Calculated properties

Calculations on Ni3La7 (P63mc) (under biaxial strain of +2% in the (10-10) plane) with PBE yield a volume of 29.3 Å³/atom. When unstrained Ni3La7 (P63mc) is measured, the volume is 28.83 Å³/atom (diffraction).
Calculations on Pd2Ge (Pnma) with PET-OMat-S (machine-learned potential) (remark: doubtful: it relaxed to a cell whose proportions differ from the given one's by over 8%) yield a volume of 15.5 Å³/atom.